[AM05] LiH [Fm-3m, No. 225], (001) biaxial strain, ε = +1%: volume = 8 Å³ per atom; vs experimental value: unstrained LiH (Fm-3m): volume 8.16 Å³/atom (diffraction)